Calculations on LiTlZnSe₂ (C2/m) with r²SCAN yield a volume of 24.1 Å³ per atom.

Calculations on AuHgS (C2/m) with PET-OMAD-S (machine-learned potential) yield a volume of 23.6 Å³ per atom.

With LAK, we obtain for silver(I) arsenate (P-43n) a volume of 15.3 Å³ per atom. Experiment gives it a volume of 14.31 Å³/atom (diffraction).

With MACE-MPA-0 (machine-learned potential), we obtain for Sc₂Al₄As₅Se (C2) a volume of 19.5 Å³ per atom.

With GGA-PBEsol, we obtain for HfZr₃W₄Ag₄ (I4mm) a volume of 17.7 Å³ per atom.

Calculations on MnPd₃Au₂Ni₆ (Pmm2) with MACE-MPA-0 (machine-learned potential) yield a volume of 13.6 Å³ per atom.

With CHGNet 0.3.0 (machine-learned potential), we obtain for CuCo₂As₂O₈ (P-1) a volume of 12.7 Å³ per atom.

Calculations on silicon monotelluride (Cmc2₁) with rVV10 yield a volume of 29.2 Å³ per atom.